Computed values

Co2Ni2Cu3Pd (space group Pmm2) was studied in DFT-PBEsol, where its magnetic moment per atom equals 0.58 Bohr magnetons per atom. the (110) B2 MgPd surface (film thickness 11.3 Å) was studied in DFT-PBE, where its average DOS within approximately ±0.2 eV of the Fermi level equals 0.408 states/eV per atom. Within DFT-PBE, the (101̄0) VMoAs₂ surface (space group P3̄m1) (film thickness 11.4 Å) is found to have a workfunction of 4.65 eV. Within optB88-vdW, the (112̄0) YGa₂ surface (space group P6/mmm) (film thickness 12.7 Å) is found to have an average DOS within approximately ±0.2 eV of the Fermi level of 0.621 states/eV per atom. The neutral Cᵢ defect in WMoCSi (space group P3m1) (36-atom simulation cell, with respect to the elemental phases) was studied in DFT-PBEsol, where its ΔE_f equals 1.54 eV. AlGa3Se4 (space group P3m1) was studied in PBE0@PBE, where its calculated energy band gap equals 2.47 eV. Bi₂Sb₂S₃Te₃ (space group Cm) was studied in HSE06+D3(BJ), where its calculated energy band gap equals 0.71 eV. Within r2SCANh, BaSrTiHfO6 (space group I-4) (remark: doubtful: it includes the strain energy of another functional's geometry) is found to have a mixing energy relative to Sr₂TiHfO₆ and Ba₂TiHfO₆ in the I4/m structure of 9.386 meV atom⁻¹. Within PET-OMat-S (machine-learned potential), the neutral V_Se defect (site 1 of 3) in TiPt₂Se₆ (space group P3̄m1) (36-atom simulation cell, with respect to the elemental phases) (remark: doubtful: it includes the strain energy of another functional's geometry) is found to have a ΔE_f of 1.60 eV. Within PBE+D3, a two-dimensional (2D) nanosheet of InGaSSe (space group R3m) (1L nanosheet) (remark: doubtful) is found to have a valence band maximum below the vacuum level of 5.80 eV. the (010) Al₃NPAs surface (space group Imm2) (film thickness 7.4 Å) was studied in HSE06@PBE, where its calculated energy band gap equals 1.52 eV. Within HSEsol, the Bi_Sn defect in Sn₃SiO₈ (space group R3̄) (1 out of 6) is found to have a calculated widest gap in the density of states around E_F of 1.970 eV and a calculated highest occupied to lowest unoccupied eigenvalue gap of 0.000 eV. Within DFT (LDA), a two-dimensional (2D) nanosheet of 3R graphite (carbon) (5 monolayers) is found to have an energy of cleavage of 0.12 J/m^2. TaNbC2 (space group R-3m) was studied in DFT-PBE, where its lattice parameter a equals 3.168 angstrom and its c-axis length equals 15.54 angstrom. Within DFT-PBEsol, Cu substituting for Ni (site 2 of 2) in Fe2CoNi3B6 (space group Amm2) (1 in 6) is found to have a lattice parameter a of 2.991 angstrom, a unit cell dimension b of 8.604 angstrom, a c-axis length of 7.282 angstrom, a ⟨d⟩ from the doped site to its 7 NNs of 2.168 angstrom and a relative variation of the volume per atom of 0.791 %. Within r2SCAN+D3(BJ), the (112̄0) Ga₃Al₂P₅ surface (space group R3m) (film thickness 3.9 Å) is found to have a calculated direct gap E_g,dir of 2.500 eV. the (100) W₃Mo₂ surface (space group C2/m) (film thickness 10.6 Å) was studied in EAM (force field), where its specific surface energy equals 2.67 J/m^2. Within DFT-PBEsol, S substituting for N in Ti2CN (space group R-3m) (1 in 7) is found to have a lattice parameter a of 3.040 angstrom, a c-axis length of 14.95 angstrom, a ⟨d⟩ from the doped site to its 6 NNs of 2.310 angstrom and a relative variation of the volume per atom of 3.873 %. the (111) fluorite-type strontium difluoride surface (film thickness 13.2 Å) was studied in DFT (LDA), where its calculated energy band gap equals 6.34 eV. the (010) GeSiO₄ surface (space group P2₁/c) (film thickness 6.5 Å) was studied in DFT-PBEsol, where its E_vac − E_CBM equals 5.52 eV. Within PBE+rVV10L, TiMoW₂Ge₈ (space group Pm) (remark: doubtful: it includes the strain energy of another functional's geometry) is found to have a mixing energy relative to TiMo₃Ge₈ and TiW₃Ge₈ in the Pm structure of -0.683 meV atom⁻¹. the (111) Mg₃Cd surface (space group Pm3̄m) (film thickness 5.0 Å) was studied in DFT-PBE (remark: doubtful: it includes the strain energy of another functional's geometry), where its specific surface energy equals 0.49 J/m^2. the (100) TaWN₂ surface (space group Imm2) (film thickness 4.3 Å) was studied in DFT-r2SCAN, where its average DOS within approximately ±0.2 eV of the Fermi level equals 0.805 states/eV per atom. Within DFT-PBE, a vanadium dopant on a Sc site in rock-salt scandium(III) nitride (1 out of 16) (remark: doubtful) is found to have an average DOS within approximately ±0.4 eV of the Fermi level of 0.151 states/eV per atom and a spin polarization P close to the Fermi level of 51.14 %. Within PET-OMat-S (machine-learned potential), the neutral V_Cs defect (3-fold site) in Cs₅AgSe₃ (space group P31m) (27-atom simulation cell, with respect to the elemental phases) is found to have a ΔE_f of 1.53 eV. Within PET-OMat-S (machine-learned potential), the Ru_Co defect in RhCo (space group P6̄m2) (1 out of 18) is found to have a ΔE_sub of 0.26 eV. A sheet of BiSb3Se6 (space group Cm) (1 layer) was studied in HSE06@PBE, where its E_vac − E_CBM equals 4.70 eV. Within DFT-PBEsol, K₂CdZnBi₂ (space group P6̄m2) is found to have a ΔE_f of -0.25 eV/atom. Rb₂AgInCl₆ double perovskite (space group Fm3̄m) was studied in revPBE, where its ΔE_f equals -1.46 eV/atom. The (010) surface of SiC (space group Cm) (7.2 Å film) was studied in DFT (LDA), where its workfunction equals 4.93 eV. Experiment gives SiC (4H, P63mc) a work function of 4.5 eV. cubic BAs (space group F-43m) was studied in GFN1-xTB (tight binding), where its mean atomic volume equals 13.1 Å^3/atom. In the lab, it shows a volume of 13.63 Å³/atom (diffraction). Within DFT-r2SCAN, the (010) surface of Ta5NbC3N3 (space group Amm2) (13.6 Å film) is found to have an average nearest-neighbour interatomic distance of 2.069 angstrom, a slab thickness d between the centres of the outermost atoms of 12.69 angstrom and a smallest interatomic separation of 1.951 angstrom.